A (0 0 1) slab of γ-LiAlO₂ (6.3 Å thin film) was studied in PW91, where its CBM depth below vacuum equals 2.51 eV. The (010) surface of InGaAlP3 (Imm2) (5.9 Å film) was studied in DFT (PBEsol), where its CBM depth below vacuum equals 5.00 eV. Within PBE+D2, a (1 1 0) slab of CdZnTe₂ (I4̄2d) (8.9 Å thin film) is found to have a CBM depth below vacuum of 3.54 eV. Within r2SCAN+D3(BJ), an ultrathin sheet of Janus SnSSe (number of layers: 4) (remark: doubtful) is found to have a CBM depth below vacuum of 5.95 eV. A (101̄0) slab of hexagonal GaN (8.4 Å thin film) was studied in HSE06@PBE, where its CBM depth below vacuum equals 3.86 eV. When it is measured, the electron affinity is 4.06 eV ((10-10) face, scanning tunnelling spectroscopy in vacuum). Within DFT (PBEsol), a (0 1 0) slab of AgPS₃ (C2/m) (13.5 Å thin film) is found to have a CBM depth below vacuum of 4.05 eV. A (110) film of CdSe (about 13 Å thick, with Te for the outermost Se) was studied in DFT-LDA, where its CBM depth below vacuum equals 4.76 eV. Within DFT (PBEsol), an ultrathin sheet of AlFeP₂S₆ is found to have a CBM depth below vacuum of 4.38 eV. Within HSE06@PBE, a sheet of Sn3GeSe8 (P2/m) (1 layer) is found to have a CBM depth below vacuum of 5.23 eV. A (112̄0) slab of rhombohedral LaAlO₃ (R3̄c) (10.7 Å thin film) was studied in DFT (PBEsol), where its CBM depth below vacuum equals 2.57 eV. A (112̄0) slab of Ga₅PAs₄ (R3m) (7.9 Å thin film) was studied in DFT-LDA, where its CBM depth below vacuum equals 4.13 eV. An ultrathin sheet of AsSbSTe₂ (R3m) (number of layers: 2) was studied in PBE+D3(BJ) (remark: doubtful), where its CBM depth below vacuum equals 4.07 eV. Within DFT (PBE), the (100) surface of HfSnO4 (Cmmm) (10.2 Å film) is found to have a CBM depth below vacuum of 6.12 eV. A (110)-cut slab of AlAs (thickness of about 10 Å, with substitution of the outermost As by P) was studied in DFT (PBE), where its CBM depth below vacuum equals 4.59 eV. An ultrathin sheet of MoS₂ was studied in HSE03, where its CBM depth below vacuum equals 4.28 eV. An ultrathin sheet of Pb₂SeS was studied in optB88-vdW, where its CBM depth below vacuum equals 3.06 eV. Within PBE+D3(BJ), an ultrathin sheet of NiBr₂ (R3̄m) (number of layers: 3) is found to have a CBM depth below vacuum of 5.26 eV. Within r2SCAN meta-GGA, a (1 0 0) slab of AlNbO₄ (P2₁) (9.7 Å thin film) is found to have a CBM depth below vacuum of 4.78 eV. Within SCAN, a (101̄0) slab of wurtzite BP (13.8 Å thin film) is found to have a CBM depth below vacuum of 4.47 eV. Within PBEsol+D3(BJ), an ultrathin sheet of In₄Se₃S (Cm) (number of layers: 2) (remark: doubtful) is found to have a CBM depth below vacuum of 4.74 eV. A (1 0 0) slab of In₂AlP₂Sb (Imm2) (8.4 Å thin film) was studied in HSE06@PBE, where its CBM depth below vacuum equals 3.70 eV.